evGW0 run on KGaSe2 in I4/mcm finished: calculated Eg = 3.98 eV
HSE run on Cs23AlTh12Se36 in Cm, #8 finished: calculated Eg = 1.68 eV
HSE run on Na2Cd in P63/mmc finished: calculated Eg = 0.00 eV
HSE run on perovskite YGaO3 finished: calculated Eg = 5.83 eV
r²SCAN+rVV10 run on AgAu2NbTe4 in P-42m, #111 finished: calculated Eg = 1.05 eV
r²SCANh run on CaUZr22O24N16 in Pmm2, #25 finished: calculated Eg = 3.00 eV
HSE run on barium platinate in Pnma, #62 finished: calculated Eg = 3.70 eV
HSE run on CsTlTe2 in I4/mcm, #140 finished: calculated Eg = 0.93 eV
GW (G₀W₀@r²SCAN) run on TiGe23N32 in R-3m, #166, start: r²SCAN finished: calculated Eg = 3.32 eV
r²SCAN run on Cs3SiF7 in P4/mbm finished: calculated Eg = 6.76 eV
r²SCAN+U run on SrLa2O4 in R-3m, #166 finished: calculated Eg = 4.18 eV
HSE run on mercuric fluoride in P63mc, #186 finished: calculated Eg = 2.55 eV
r²SCAN+rVV10 run on Ge11Sb in P-4m2, #115 finished: calculated Eg = 0.00 eV
HSE run on K2PbSi3O9 in P63/m, #176 finished: calculated Eg = 4.27 eV
HSE run on KCuBeTiSe3S in Ama2, #40 finished: calculated Eg = 2.41 eV
HSE run on silicon carbide in P6cc, #184 finished: calculated Eg = 3.55 eV [experimental value: SiC (4H polytype, P63mc): band gap = 3.26 eV]